{"formula": "scandium nickel antimonide (Sc5Ni2Sb)", "sg": "I4/mcm, no. 140", "xc": "r²SCAN", "remark": "the magnetic order is undecided", "magnetic moment [μ_B/atom]": 0.05}
{"formula": "Ag2In intermetallic", "sg": "C2/c, no. 15", "xc": "r²SCAN", "phonon-limited resistivity at 300 K along the most conductive direction (r2SCAN, with any spin-orbit correction) [micro-ohm cm]": 6.76}
{"formula": "Fe3Si", "sg": "Fm-3m", "xc": "r²SCAN", "magnetic moment [μ_B/atom]": 1.64, "measured": "saturation moment per atom = 1.2 μB (DO3, extrapolated to 0 K)"}
{"formula": "Mg2CdZn2S5", "sg": "I-4m2", "xc": "HSE06", "calculated energy band gap [eV]": 3.38}
{"formula": "calcite-type InBO3", "case": "(10-14) facet", "xc": "r2SCAN+rVV10", "surface formation energy [J/m2]": 1.11}
{"formula": "HfPd intermetallic", "sg": "Cmcm, no. 63", "xc": "r²SCAN", "density [g/cc]": 12.86, "E_compound − E_competing phases [meV/atom]": -9, "cohesive energy of the solid [eV per atom]": 5.96, "total DOS at the Fermi energy [per eV per atom]": 0.56}
{"formula": "CdSiP2", "sg": "I-42d", "xc": "PBEsol, with HSE06's band energies", "weighted electron mobility μ(m*_DOS/m_e)^(3/2) [cm² V⁻¹ s⁻¹]": 110, "electron mobility along [001] (tetragonal) or [0001] (trigonal or hexagonal) [cm² V⁻¹ s⁻¹]": 360}
{"formula": "calcium iron oxide (CaFe3O5)", "sg": "Cmcm, no. 63", "case": "temperature: 300", "xc": "Boltzmann equation in r2SCAN+U", "mean relative phonon linewidth at 300 K (BTE, r2SCAN+U) [%]": 2.96, "coherence fraction κ_C/κ_L at 300 K (r2SCAN+U, BTE) [%]": 10.13}
{"formula": "lanthanum aluminum silicide (LaAl2Si2)", "sg": "P-3m1, no. 164", "xc": "a learned potential, at 300 K with vibrations, on a structure that the potential relaxed and DFT didn't", "MLIP atomic volume at 300 K with phonon contributions [Å³/atom]": 21.65}
{"formula": "Ra2Mg(BO3)2", "sg": "R-3m", "xc": "r²SCAN", "magnetic moment [μ_B/atom]": 0.00}
{"formula": "calcite-type ScBO3", "xc": "r²SCAN", "density [g/cc]": 3.44, "E_compound − E_competing phases [meV/atom]": -24, "cohesive energy of the solid [eV per atom]": 7.00, "measured": "density = 3.45 g/cm³ (calcite type)"}
{"formula": "magnesium titanium nitride (MgTi4N2)", "sg": "Cmcm, no. 63", "case": "(001) facet", "xc": "r²SCAN", "surface formation energy [J/m2]": 1.50}
{"formula": "ScSbS3", "sg": "P21/m, no. 11", "xc": "r²SCAN", "density [g/cc]": 3.61, "E_compound − E_competing phases [meV/atom]": 46, "cohesive energy of the solid [eV per atom]": 4.29}
{"formula": "Sr8Ni", "sg": "Fm-3m", "case": "(110) surface", "xc": "r²SCAN", "electron work function [eV]": 2.63}
{"formula": "Mg2Te3O8", "sg": "C2/c, no. 15", "xc": "strained cells' levels (r2SCAN, without spin-orbit coupling)", "conduction-band deformation potential [eV]": 2.5}
{"formula": "TaCo2Al5", "sg": "I4/mmm", "xc": "r²SCAN", "phonon-limited resistivity at 300 K along the most conductive direction (r2SCAN) [micro-ohm cm]": 14.32, "maximum-to-minimum directional resistivity ratio from the r²SCAN functional": 1.26, "phonon-limited resistivity at 77 K from the Ziman formula (r2SCAN) [micro-ohm cm]": 1.52, "temperature coefficient of resistivity (TCR) due to electron-phonon scattering at 300 K, calculated with r2SCAN [% per K]": 0.410, "r2SCAN Drude scattering time τ at 300 K [fs]": 88.6, "Drude plasma frequency calculated with r2SCAN [eV]": 1.82}
{"formula": "cesium yttrium mercury selenide (CsYHgSe3)", "sg": "Cmcm, no. 63", "xc": "HSEsol", "calculated direct band gap [eV]": 2.31, "calculated E_gap with SO coupling [eV]": 2.20, "density [g/cc]": 5.96, "E_compound − E_competing phases [meV/atom]": -18, "measured": "band gap = 2.54 eV (single crystal, (001) face, single-crystal optical absorption), band gap = 2.54 eV (orthorhombic, single crystal, (001) face, measured on (001) crystal face), density = 5.954 g/cm³ (orthorhombic, calculated from X-ray cell)"}
{"formula": "Ta2VC3", "sg": "C2/m", "xc": "r²SCAN", "density [g/cc]": 11.79, "E_compound − E_competing phases [meV/atom]": 45, "cohesive energy of the solid [eV per atom]": 7.85, "total DOS at the Fermi energy [per eV per atom]": 0.31}
{"formula": "potassium gold sulfide (KAuS2)", "sg": "P4/mbm, no. 127", "xc": "HSE06", "calculated direct band gap [eV]": 2.36, "calculated E_gap with SO coupling [eV]": 2.00}
{"formula": "Ge2Se3", "sg": "P-3m1", "xc": "rev-vdW-DF2", "density [g/cc]": 5.70, "E_compound − E_competing phases [meV/atom]": 18, "total DOS at the Fermi energy [per eV per atom]": 0.43}
{"formula": "Si2Se", "sg": "P21212, no. 18", "case": "(001) facet", "xc": "r2SCAN+rVV10", "surface formation energy [J/m2]": 0.22}
{"formula": "titanium phosphide (TiP)", "sg": "P63/mmc, no. 194", "xc": "r²SCAN", "E_f [eV per atom]": -1.31, "measured": "formation enthalpy = -282.8 kJ/mol (298 K, relative to red phosphorus)"}
{"formula": "calcium zirconium selenide (Ca6ZrSe8)", "sg": "Fm-3m, no. 225", "xc": "Boltzmann equation in r2SCAN", "relative coherence contribution to the lattice thermal conductivity at 300 K (BTE, r2SCAN) [%]": 7.65, "κ_ph anisotropy ratio (max/min, 300 K, r2SCAN-BTE)": 1.00, "lattice thermal conductivity along the least conductive direction at 300 K (BTE, r2SCAN) [W/mK]": 4.08, "r2SCAN BTE mode-averaged phonon linewidth normalized by frequency at 300 K [%]": 1.25, "average lattice thermal conductivity at 300 K from the Boltzmann transport equation with r2SCAN [W/mK]": 4.08, "r2SCAN orientationally averaged lattice thermal conductivity κ_lat for 20 nm grains at 300 K [W/mK]": 2.01}
{"formula": "barium yttrium gallium oxide (Ba6Y2Ga4O15)", "sg": "P2/c, no. 13", "xc": "HSE06", "E_f [eV per atom]": -2.72}